Simulation summary

tetragonal As4BePb2Zn [I-42m] | HSE06 hybrid DFT | DOS within ~0.2 eV of E_F: 0.025 states/eV per atom
monoclinic In2SSe [P2/m] | AM05 | m_e*: 0.24 mₑ
tetragonal Cs2GeMgS4 [I-42m] | PET-MAD-S 1.6 (machine-learned potential) | E_f: -1.22 eV atom⁻¹
C5H4Br2OS2 [C2/c], at 1 GPa | rVV10 (remark: doubtful: the result may have an error that comes from the set-up or the analysis) | m_e*: 1.40 mₑ
orthorhombic BaCr3O4 [Cmmm] | PET-OMat-S (machine-learned potential) (remark: not the ground state) | atomic volume: 16.6 Å^3/atom
monoclinic Al7Co2Ru2 [C2/m] | MACE-MPA-0 (machine-learned potential) (remark: doubtful: it relaxed to a cell whose proportions differ from the given one's by over 8%) | VRH shear modulus G: 62.83 GPa | Young's modulus (Voigt–Reuss–Hill average): 164.4 GPa | Poisson's ratio (Voigt–Reuss–Hill average): 0.308 | longitudinal wave speed c_L in a polycrystal: 6.446 km/s | transverse acoustic velocity v_T in polycrystalline form: 3.394 km/s | Debye temperature from elastic constants: 467.8 K
triclinic C14H8Hg2I4S6 [P-1] | PET-OMat-S+D3(BJ) (machine-learned potential) | atomic volume: 17.7 Å^3/atom [experiment: volume = 17.91 Å³/atom (100 K, diffraction)]
TeO3 [R-3c] | TPSSh | calculated minimum direct energy gap: 2.494 eV
Fe3Si [Fm-3m] | r2SCAN+SOC | total magnetic moment per atom: 1.64 μ_B/atom [experiment: saturation moment per atom = 1.2 μB (saturation magnetization)]
tetragonal GeMnSc [P4/nmm] | DFT-LDA | second-order elastic constant C13: 83.59 GPa | second-order elastic constant C33: 225.1 GPa | second-order elastic constant C44: 64.33 GPa | highest spin magnetic moment among all atomic sites: 1.915 μB | magnetocrystalline anisotropy K per atom (K > 0 for an easy axis): 0.131 meV/atom | uniaxial magnetocrystalline anisotropy constant K_u (positive for easy axis): 1.361 MJ/m³
monoclinic C3Si2 [C2/m], +1% uniaxial strain along [100] | Tersoff (force field) (remark: doubtful: it relaxed to a cell whose proportions differ from the given one's by over 8%) | energy difference ΔE with respect to the unstrained lattice: 2.269 meV/atom | stress along the uniaxial loading direction (positive for tension): 6.238 GPa
cubic AlCoMnPt [F-43m] | TPSS | DOS within ~0.2 eV of E_F: 0.208 states/eV per atom | mean Fermi velocity ⟨v_F⟩: 7.714 10⁵ m/s | spin polarisation in the vicinity of the Fermi level: 93.28 % | highest spin magnetic moment among all atomic sites: 3.459 μB
orthorhombic Co5FeMn6 [Immm] | MACE-MPA-0 (machine-learned potential) | incompressibility: 169 GPa
Nb2ZrSeTe5 [P3m1], -1.2% biaxial strain in the (0001) plane | HSE06+D3(BJ) | DOS within ~0.2 eV of E_F: 0.434 states/eV per atom
tetragonal Pt5SbSc [P4/mmm], at 4.5 GPa | r2SCAN+D3(BJ) | calculated electronic band gap: 0.00 eV
monoclinic Pt2S2SeTe [P21/m] | DFT (PBEsol) | b-axis length: 3.739 Å | unit cell dimension c: 12.90 Å | mass density: 9.076 g/cm3 | average nearest-neighbor distance: 2.453 Å | interaxial angle β in the conventional cell: 91.03 degrees